{"formula": "Cu2Ga2SSe3", "sg": "P3m1, trigonal", "xc": "HSEsol", "computed bandgap [eV]": 0.0, "experiment": "CuGaS0.5Se1.5 (alloy, I-42d): optical gap = 1.67 eV (absorption)"}
{"formula": "K2NbSbO6", "sg": "Fm-3m, cubic", "xc": "revPBE", "computed bandgap [eV]": 2.1}
{"formula": "GaVC2", "sg": "P3m1, trigonal", "xc": "DFT (LDA)", "computed bandgap [eV]": 0.4}
{"formula": "InN", "case": "+0.5% equibiaxial strain in (0001)", "xc": "DFT-PBE", "computed bandgap [eV]": 0.0, "experiment": "unstrained InN (P63mc): band gap = 0.7 eV (approximate)"}
{"formula": "InGaPSb", "sg": "Pmm2, orthorhombic", "case": "+2% equibiaxial strain in (001)", "xc": "DFT-r2SCAN", "remark": "doubtful: so small a gap may close between the k-points", "computed bandgap [eV]": 0.0}
{"formula": "Pb3Se2Te", "sg": "Immm", "case": "-0.8% uniaxial strain along [010]", "xc": "DFT-PBE", "computed bandgap [eV]": 0.4}
{"formula": "ScVSi2", "sg": "Pmma, orthorhombic", "case": "pressurized to 7.5 GPa", "xc": "DFT-PBEsol", "computed bandgap [eV]": 0.0}
{"formula": "Ba2BiNbO6", "sg": "Pmm2, orthorhombic", "xc": "HSE06@PBE", "computed bandgap [eV]": 2.7, "experiment": "Ba2BiNbO6 (double perovskite, R-3): band gap = 2.8 eV (film, 300 K, UV-vis-NIR absorption)"}
{"formula": "SnO2", "sg": "P6222", "xc": "HSE06@PBE", "computed bandgap [eV]": 3.6, "experiment": "SnO2 (tetragonal): band gap = 3.6 eV (bulk value)"}
{"formula": "erniggliite (Tl2As2SnS6)", "case": "uniaxial [0001] strain of +0.5%", "xc": "HSE06@PBE", "computed bandgap [eV]": 1.7, "experiment": "unstrained Tl2As2SnS6 (P-3): band gap = 1.68 eV (powder, diffuse reflectance)"}
{"formula": "Cu2InAlS4", "sg": "I-4", "xc": "PBE+D3(BJ)", "computed bandgap [eV]": 1.0}
{"formula": "orthorhombic NaTaO3", "sg": "Pnma, orthorhombic", "case": "+2% [001] uniaxial strain, lateral dimensions fixed", "xc": "HSE06@PBE", "computed bandgap [eV]": 4.3, "experiment": "unstrained NaTaO3 (perovskite, Pnma): band gap = 4.0 eV (approximate)"}
{"formula": "BeZn3S4", "sg": "P3m1, trigonal", "case": "-2% equibiaxial strain in (11-20)", "xc": "SCAN", "computed bandgap [eV]": 3.3}
{"formula": "SnGe2O6", "sg": "C2, monoclinic", "case": "+1.2% equibiaxial strain in (001)", "xc": "TPSS", "computed bandgap [eV]": 2.6}
{"formula": "Bi2RuAlO6", "sg": "I4/m, tetragonal", "xc": "HSE03", "computed bandgap [eV]": 0.0}
{"formula": "RhSi", "sg": "P21/c, monoclinic", "case": "uniaxial [001] strain of -1.2%", "xc": "optB86b-vdW", "computed bandgap [eV]": 0.0}